- 3R-WS<sub>2</sub> [R3m, rhombohedral]: PET-OMat-S+D3(BJ) (machine-learned potential) volume 17.6 A^3/atom [observed: volume 17.74 Å³/atom (diffraction)]
- FeCo2AlC [P4/mmm], +2% biaxial strain in the (100) plane: HSE06 volume 11.1 A^3/atom
- Al<sub>4</sub>SrO<sub>7</sub> [C2/c, monoclinic], +1% uniaxial strain parallel to [010]: rigid-ion Morse (force field) volume 12.6 A^3/atom [observed: unstrained Al4SrO7 (C2/c): volume 13.03 Å³/atom (diffraction)]
- AlAu<sub>2</sub>Ag<sub>2</sub> [C2/m, monoclinic]: HISS volume 17.0 A^3/atom
- Fr<sub>2</sub>AsCl<sub>5</sub> [I4mm, tetragonal], (001)-plane biaxial strain: +1.5%: r2SCAN+SOC volume 37.4 A^3/atom
- GaYAs<sub>2</sub> [P-4m2, tetragonal]: r2SCAN volume 28.2 A^3/atom
- GaSe<sub>2</sub> [P-1, triclinic]: r2SCAN+D3(BJ) volume 25.7 A^3/atom
- Zn<sub>2</sub>Pb<sub>3</sub>STe<sub>4</sub> [Cm, monoclinic]: optB88-vdW volume 36.7 A^3/atom
- Rb2AuCl [Cmcm], +2.4% uniaxial strain along [010]: r2SCAN volume 37.2 A^3/atom
- NbCsNa<sub>2</sub>O<sub>4</sub> [I-42m, tetragonal], (001)-plane biaxial strain: -2%: PBEsol volume 17.4 A^3/atom
- Zn<sub>5</sub>MgSe<sub>4</sub>Te<sub>2</sub> [P31m, trigonal]: r2SCAN volume 25.3 A^3/atom
- cinnabar-type HgO, (11-20)-plane biaxial strain: +4.5%: SevenNet-0+D3(BJ) (machine-learned potential) volume 17.7 A^3/atom [observed: unstrained HgO (Imm2): volume 16.13 Å³/atom (diffraction)]
- Li2ScTlS2Se2 [P1], -0.75% uniaxial strain along [010]: PET-MAD-S 1.6 (machine-learned potential) volume 25.0 A^3/atom
- ZnAg<sub>2</sub>SiTe<sub>4</sub> [I-42m, tetragonal]: r2SCAN+D4+SOC volume 29.6 A^3/atom
- ClI [P2<sub>1</sub>/c, monoclinic]: r2SCAN+D3(BJ) volume 39.0 A^3/atom
- CuRuCo4Ni4 [P2/m]: r2SCAN volume 11.1 A^3/atom